Computed values

Q: What does DFT (r2SCAN) give for the (100) surface of CaBe2Ge2-type SrPd₂Sb₂ (t_film = 9.3 Å)?
A: The density of states within about 0.2 eV of the Fermi energy is 0.439 states/eV per atom.

Task: estimate the DFT (r2SCAN) result for a neutral nitrogen-site vacancy (V(N)) in trigonal Hf₄ZrTiN₆ (P3, No. 143) (supercell size: 36 atoms).
Answer: density of states within about 0.4 eV of the Fermi energy 0.294 states/eV per atom

Task: estimate the TM result for a titanium atom occupying a zirconium lattice site (Ti(Zr)) in monoclinic Zr₂Ta₂WC₅ (C2/m, No. 12) (sublattice concentration 1/6).
Answer: density of states within about 0.4 eV of the Fermi energy 0.286 states/eV per atom

Q: What does hybrid DFT (HSE06) give for the neutral gold self-interstitial (Auᵢ) in tetragonal Au₂InAl₃ (P4̄m2, No. 115) (supercell size: 24 atoms)?
A: The density of states within about 0.4 eV of the Fermi energy is 0.218 states/eV per atom.

Task: estimate the PET-OMAD-S (machine-learned potential) result for stannite Zn2CuGaSe4 (I-42m).
Answer: compression modulus 65 GPa

Experimentally, undoped La4Ti3O12 (R-3) has a band gap of 3.95 eV (powder, diffuse reflectance onset).
Task: estimate the hybrid DFT (HSE06) result for a tellurium atom occupying a titanium lattice site (Te(Ti)) (site 1 of 2) in rhombohedral La₄Ti₃O₁₂ (R3̄, No. 148) (sublattice concentration 1/6).
Answer: calculated largest E_g near the Fermi energy 2.428 eV and calculated electronic gap between occupied and empty levels 2.428 eV

Task: estimate the r2SCAN+D3(BJ) result for orthorhombic SnSi₄C₂Ge₃ (Imm2, No. 44).
Answer: ΔH_f 0.27 eV/atom

Task: estimate the DFT (r2SCAN) result for Rh2InP (Pmmn).
Answer: cell parameter a 3.553 Å, b 5.627 Å, unit-cell parameter c 6.540 Å, crystallographic density D_x 8.930 g cm⁻³, average nearest-neighbor distance 2.442 Å and minimum nearest-neighbour distance 2.310 Å

Task: estimate the DFT (r2SCAN) result for Hf4Zr2C5 (R-3m).
Answer: density of states within about 0.4 eV of the Fermi energy 0.359 states/eV per atom

Task: estimate the LAK result for a tin atom occupying a selenium lattice site (Sn(Se)) in rhombohedral Ag₃NO₃Se (R3c, No. 161) (sublattice concentration 1/4).
Answer: total magnetic moment per cell 2.003 μB and largest atomic spin magnetic moment 0.252 μB

Q: What does DFT (PBEsol) give for the (110) surface of orthorhombic Zr₂Pt₃Si₄ (Cmce, No. 64) (t_film = 10.1 Å)?
A: The surface formation energy is 1.63 J m⁻².

Task: estimate the DFT (r2SCAN) result for rhombohedral Ba₂AuN (R3m, No. 160).
Answer: electron effective mass m* 0.44 m_e

Q: What does HISS give for the (10-10) surface of GaBiTe2 (R-3m) (7.6 Å film)?
A: The calculated lowest direct bandgap is 0.770 eV.

Q: What does WC give for monoclinic Ga₄BNP₄ (Cm, No. 8)?
A: The calculated largest E_g near the Fermi energy is 0.476 eV and the calculated electronic gap between occupied and empty levels is 0.476 eV.

Q: What does DFT (PBEsol) give for the (010) surface of SrTeO4 (P2/c) (18.1 Å film)?
A: The surface formation energy is 0.44 J m⁻².

Task: estimate the optB88-vdW result for hexagonal BaPtZn (P6₃/mmc, No. 194).
Answer: calculated bandgap energy 0.00 eV

Q: What does rVV10 give for orthorhombic LaAt₃ (Cmcm, No. 63) (remark: without LO-TO splitting)?
A: The highest-frequency Γ mode without LO–TO splitting is 125 cm^-1.

Task: estimate the DFT (PBEsol) result for rhombohedral In₆GaP₃As₄ (R3m, No. 160).
Answer: ΔH_f -0.21 eV/atom

Task: estimate the DFT (r2SCAN) result for orthorhombic Rb₂CuAuIBr₅ (Fmm2, No. 42).
Answer: volume per atom 33.0 Å3/atom

Task: estimate the r2SCAN+SOC result for a nitrogen atom occupying a tellurium lattice site (N(Te)) in tetragonal Nb₅Te₄ (I4/m, No. 87) (sublattice concentration 1/12).
Answer: substitutional energy 0.24 eV

Task: estimate the DFT (r2SCAN) result for the (0001) surface of MgAg3 (P63/mmc) (4.7 Å film) (remark: doubtful).
Answer: electron work function 4.07 eV

Task: estimate the HISS result for a chlorine atom occupying a nitrogen lattice site (Cl(N)) in cubic manganese mononitride (MnN) (Fm3̄m, No. 225) (sublattice concentration 1/16) (remark: not the ground state).
Answer: total magnetic moment per cell 63.56 μB and largest atomic spin magnetic moment 3.749 μB

Q: What does HISS give for tetragonal TaZn₂Ga₄ (I4/mmm, No. 139)?
A: The density of states within about 0.4 eV of the Fermi energy is 0.291 states/eV per atom.

Task: estimate the hybrid DFT (HSE06) result for a molybdenum atom occupying a vanadium lattice site (Mo(V)) in monoclinic NaZr₂VF₁₁ (C2/m, No. 12) (sublattice concentration 1/4).
Answer: cell parameter a 9.209 Å, b 6.823 Å, unit-cell parameter c 7.820 Å, average distance from the impurity site to the 6 nearest atoms 2.142 Å and volume change per atom 0.737 %